Task: estimate the MACE-MPA-0 (machine-learned potential) result for tetragonal MgLaNiSi2 in I-4m2, no. 119.
Answer: volume 18.6 Å3/atom

Q: What does vdW-DF2 give for tetragonal Rb2Li2OBr2 in I4/mmm, no. 139?
A: The volume is 25.7 Å3/atom.

Q: What does r²SCAN+D3(BJ) give for MgMoN2 in P63/mmc (+3% biaxial strain in the (10-10) plane)?
A: The volume is 10.0 Å3/atom.
When unstrained MgMoN2 (P63/mmc) is measured, the volume is 9.68 Å³/atom (298 K, diffraction).

Task: estimate the r2SCAN result for LaY3Rh4 in Cm.
Answer: volume 21.7 Å3/atom